Simulation summary

When Mg2ZrO4 in Imma is calculated with PBEsol (remark: doubtful), the direction-averaged hole mass mh (harmonic mean) is 1.764 m₀. We ran HSE06+D3(BJ)-ATM on VSiO4 in I4_1md and found that its total magnetic moment per atom is 0.17 μ_B/atom. We ran PBE on ZnMnSb2O7 in C2 and found that its maximum site-projected spin moment is 4.419 Bohr magnetons. We ran LDA on Cd3Pd3Sb2 in Pm and found that its volume is 18.7 A^3/atom. We ran PBE+D3(BJ) on CdMgPI in P3m1 ((0001) biaxial strain, ε = -0.5%) and found that its E(ε) − E(0) is 0.487 meV per atom and its average in-plane normal stress (+ tensile, − compressive) is -0.519 GPa. We ran r2SCAN on AlMoB MAB phase (at p = 15 GPa) and found that its a-axis lattice constant is 3.143 Å, its lattice constant b is 13.67 Å, its unit-cell parameter c is 3.045 Å, its calculated density is 6.789 g/cm^3, its mean nearest-neighbor separation is 2.124 Å and its shortest Al nearest-neighbour distance is 2.263 Å. Measurements on AlMoB (Cmcm) find a = 3.199, b = 13.922, c = 3.094 Å (single crystal, 293 K, single-crystal diffraction, on the paper's own axes). Measurements on AlMoB (Cmcm) at ambient pressure find a density of 6.373 g/cm³. When TiV2HfSi8 in Cm is calculated with SevenNet-0 (machine-learned potential) (remark: doubtful: it relaxed to a cell whose proportions differ from the given one's by over 8%; without LO-TO splitting), the highest-frequency Γ mode without LO–TO splitting is 408 1/cm. We ran MACE-MPA-0 (machine-learned potential) on CuCNTe in R3m and found that its G_Hill is 11.66 GPa, its Hill Young's modulus EH is 31.82 GPa, its elastic stiffness coefficient c11 is 41.94 GPa, its elastic stiffness coefficient c12 is 25.77 GPa, its elastic stiffness coefficient c13 is 33.39 GPa and its elastic stiffness coefficient c33 is 129.7 GPa. We ran PBEsol on cubic ZrN ((001) biaxial strain, ε = -3%) and found that its DOS near EF (about ±0.2 eV) is 0.311 states/eV per atom, its mean carrier speed at the Fermi energy is 10.48 10⁵ m/s, its E(ε) − E(0) is 49.24 meV per atom and its average in-plane normal stress (+ tensile, − compressive) is -23.72 GPa. We ran SevenNet-0 (machine-learned potential) on Cu2Co3 in P-3m1 and found that its volume is 12.7 A^3/atom. When Ga3InTe2Se2 in P3m1 is calculated with LDA (remark: without LO-TO splitting), the highest-frequency Γ mode without LO–TO splitting is 291 1/cm. When Hg2SSe in Pmc21 is calculated with PET-OMat-S+D3(BJ) (machine-learned potential), the volume is 27.7 A^3/atom.